First-principles data

tetragonal InBN₂ (space group No. 115) (+1% biaxial strain in the (001) plane) was studied in DFT (PBE), where its computed minimum direct energy gap equals 0.699 eV. zinc-blende BeS (space group F-43m) (at 6 GPa) was studied in HSE06@PBE, where its computed minimum direct energy gap equals 6.832 eV. alpha-germanium monotelluride (+3% biaxial strain in the (11-20) plane, other dimensions held) was studied in PBE0@PBE, where its computed minimum direct energy gap equals 1.483 eV. tetragonal SnSi₅ (space group No. 119) (-3% biaxial strain in the (001) plane) was studied in DFT (r2SCAN), where its computed minimum direct energy gap equals 0.565 eV. Within WC, delafossite CuGaO2 (space group R-3m) is found to have a computed minimum direct energy gap of 1.653 eV. Experiment gives CuGaO2 (Pna21) a band gap of 1.47 eV (powder, diffuse reflectance absorption edge). B3 aluminium arsenide (at 3 GPa) was studied in GW (G0W0@PBEsol), where its computed minimum direct energy gap equals 3.239 eV. When AlAs (F-43m) at ambient pressure is measured, the smallest direct gap is 3.01 eV (300 K). trigonal AlBNP (space group No. 156) (at 2 GPa) was studied in hybrid DFT (HSE06), where its computed minimum direct energy gap equals 2.334 eV. Within GW (G0W0@PBE), tetragonal InPS₄ (space group No. 82) is found to have a computed minimum direct energy gap of 3.744 eV. As measured, InPS4 (I-4) has a band gap of 3.44 eV. tetragonal K₂MgI₄ (space group No. 139) was studied in DFT (PBE), where its computed minimum direct energy gap equals 2.793 eV. Within revPBE, wurtzite boron nitride (+1.5% shear strain between [11-20] and [0001]) is found to have a computed minimum direct energy gap of 8.304 eV. Experimentally, BN (hexagonal (h-BN), P63/mmc) has a smallest direct gap of 6.4 eV (film, 300 K, photocurrent spectroscopy). Within HSEsol, trigonal Al₂InN₃ (space group No. 164) (on the lattice of Sc2InN3) is found to have a computed minimum direct energy gap of 2.256 eV. parascandolaite (potassium magnesium trifluoride) was studied in DFT-LDA, where its computed minimum direct energy gap equals 7.290 eV. Within revPBE, tetragonal TiSiC₂ (space group No. 115) (-3% biaxial strain in the (110) plane) is found to have a computed minimum direct energy gap of 0.232 eV. Within HSE06@PBE, SnSiO4 (space group I-4) (-3.6% uniaxial strain along [001]) is found to have a computed minimum direct energy gap of 5.435 eV. Within HSE06@PBE, rhombohedral gallium trifluoride is found to have a computed minimum direct energy gap of 7.341 eV. As measured, GaF3 (R-3c) has a band gap of 9.6 eV (rhombohedral). Within DFT (PBEsol), diamond cubic elemental silicon (at 6 GPa) is found to have a computed minimum direct energy gap of 2.537 eV. In the lab, Si (diamond, Fd-3m) at ambient pressure shows a smallest direct gap of 3.4 eV (approximate).